Computed values

formula & space group & method & mean atomic volume [Å3/atom] & experiment \\
\hline
Tm3Os & Pnma & DFT-r2SCAN & 25.0 & - \\
beta-PbO & - & DFT-r2SCAN & 20.5 & volume 19.08 Å³/atom (diffraction) \\
trigonal Y₅C₁₈P₄ & P321, No. 150 & r2SCAN+rVV10 & 13.4 & - \\
orthorhombic AuCs₉O & Cmmm, No. 65 & DFT-r2SCAN & 82.4 & - \\
Ca2Th3P4 & R-3m & DFT-r2SCAN & 27.9 & - \\
tetragonal GeS₂ & I-42d, No. 122 & DFT-HSE06 & 24.7 & volume 22.88 Å³/atom (diffraction) \\
orthorhombic ZnNiMg₂GeSi & Pmm2, No. 25 & DFT-r2SCAN & 16.1 & - \\
rhombohedral PbRbAt₃ & R3c, No. 161 & r2SCAN+rVV10 & 50.0 & - \\
hexagonal NaGeN & P6₃mc, No. 186 & DFT-r2SCAN & 14.3 & - \\
tetragonal ThBiTe & P4/nmm, No. 129 & DFT-r2SCAN & 31.5 & - \\
tetragonal PtNiO₄ & I4₁md, No. 109 & r2SCAN+U & 10.2 & - \\
orthorhombic MoZr₂N₄ & Pnma, No. 62 & DFT-HSE06 & 11.4 & - \\